Formula, Symmetry, System, Method, Remark, Result, observed
MoZrCN, P4/mmm, with the lattice vectors of HfZrCN, DFT-PBEsol, -, elastic constant C13 90.31 GPa; elastic constant C33 441.9 GPa; elastic constant C44 115.7 GPa; Poisson's ratio (Hill average) 0.224; longitudinal speed of sound in a polycrystal 7.237 km/s; transverse speed of sound in a polycrystal 4.314 km/s, -
SnCdO2 (tin cadmium oxide), Imma, -, rev-vdW-DF2, -, volume 17.4 Å³ per atom, -
AlSb (aluminum antimonide), Pa-3, -, DFT-PBEsol, -, energy relative to the wurtzite structure 81.93 meV/atom, -
RbBr, Fm-3m, on the lattice of KBr, GW (G0W0 from PBE), -, calculated smallest direct gap 6.928 eV, unstrained RbBr (Fm-3m): optical gap 6.6 eV (lowest absorption peak)
Ti-Al compound TiAl, Pmmm, ordered Pmmm structure, DFT-PBE, -, lattice constant a 3.063 Å; lattice constant b 3.827 Å; lattice constant c 8.591 Å; density 3.702 g/cm³; mean distance to the nearest neighbour 2.835 Å, "TiAl (L1_0, P4/mmm): density 3.89 g/cm³"
Al4PAs2Sb, Amm2, -, PBE+D3(BJ), -, calculated smallest direct gap 0.687 eV, -
Cd5S4Se, R3m, -, DFT-PBE, -, volume 26.9 Å³ per atom, -
AlB2N3, P3m1, -, DFT-PBE, doubtful, density of states within about 0.4 eV of the Fermi level 0.178 states/eV per atom, -
ScAlO3 (scandium aluminum oxide), Cm, -, DFT-PBEsol, -, elastic Debye temperature 587.1 K, -
NbSe2 (niobium selenide), -, 2D form, DFT-PBEsol, -, lowest optical phonon at the zone centre (negative if imaginary) 142.4 cm⁻¹, -
InScO3 (indium scandium oxide), R32, -, RPBE, -, calculated band gap 2.90 eV, -
NaInSTe, Pmm2, -, DFT-PBE, -, calculated band gap 0.00 eV, -